Simulation summary

trigonal NbWMoSe$_6$ (space group P3m1)
functional: DFT-r2SCAN
remark: doubtful: it includes the strain energy of another functional's geometry
formation energy per atom: -0.8 eV/atom

monoclinic La$_2$NSeF (space group C2/m)
functional: PET-MAD-S 1.6 (machine-learned potential)
lowest zone-centre optic mode frequency (negative when imaginary): 61.32 1/cm

HfTi2Cr2N5 (space group R3m), +1.6% biaxial strain in the (0001) plane
functional: r²SCAN+rVV10
total magnetic moment per atom: 0.5 μ_B/atom

orthorhombic Y$_2$ScHf$_3$Ir$_6$ (space group Immm)
functional: DFT-HSE06
atomic volume: 18 Å³ per atom

SnC2N2Te2 (space group P-1)
functional: DFT (LDA)
remark: doubtful: it includes the strain energy of another functional's geometry
formation energy per atom: 0.4 eV/atom

SrAuCdGe2 (space group I-4m2)
functional: DFT-r2SCAN
atomic volume: 22 Å³ per atom

C14H12O8S4 (space group P-1), -1% uniaxial strain along [001]
functional: r²SCAN+D4
atomic volume: 11 Å³ per atom
expt.: unstrained C14H12O8S4 (P-1): volume = 11.43 Å³/atom (100 K, diffraction)

tetragonal Y$_4$AuZn (space group P4/mmm), +1.2% biaxial strain in the (001) plane
functional: AM05
D(E) averaged from about 0.2 eV below to about 0.2 eV above E$_F$: 1.416 states/eV per atom

rhombohedral zinc germanate (space group R$\bar{3}$), -3% uniaxial strain along [0001], other dimensions held
functional: DFT-HSE06
average nearest-neighbour interatomic distance: 1.794 Å
shortest Zn–neighbor distance in the first coordination shell: 1.923 Å
distance from Zn to its farthest first-shell neighbor: 1.966 Å

monoclinic Li$_2$CuSbS$_4$ (space group Pc), +2% biaxial strain in the (001) plane, other dimensions held
functional: DFT-HSE06
strong-absorption onset (α = 10 μm⁻¹): 2.410 eV
R at 589 nm: 23.07 %
RI at 589 nm: 2.848
k at 589 nm: 0.027
RI at 193 nm: 2.608
k at 193 nm: 0.660

rhombohedral tantalum disulfide (space group R$\bar{3}$m), -1% uniaxial strain along [11-20]
functional: HSE06+D3(BJ)
theoretical band gap E$_g$: 0.0 eV

tetragonal Cr$_5$Ir (space group P4/mmm)
functional: AM05
D(E) averaged from about 0.2 eV below to about 0.2 eV above E$_F$: 1.008 states/eV per atom

rhombohedral In$_6$WO$_{12}$ (space group R$\bar{3}$), -1.5% biaxial strain in the (11-20) plane
functional: DFT-r2SCAN
strain energy: 4.979 meV per atom
mean in-plane stress σ$_∥$ (positive = tensile): -4.060 GPa

Ti3Sn (space group Pm-3m), +1.6% biaxial strain in the (001) plane, other dimensions held
functional: r²SCAN+SOC
remark: doubtful: the average over energy may be far from the value at the Fermi level itself, and can even change the other way
D(E) averaged from about 0.2 eV below to about 0.2 eV above E$_F$: 1.247 states/eV per atom

orthorhombic Y$_2$ZnIn (space group Imm2)
functional: DFT-HSE06
D(E) averaged from about 0.2 eV below to about 0.2 eV above E$_F$: 0.543 states/eV per atom
mean magnitude of the group velocity on the Fermi surface: 3.655 10⁵ m/s

monoclinic Nb$_{12}$O$_{29}$ (space group C2/m), +0.8% biaxial strain in the (100) plane
functional: DFT (LDA)
D(E) averaged from about 0.4 eV below to about 0.4 eV above E$_F$: 0.172 states/eV per atom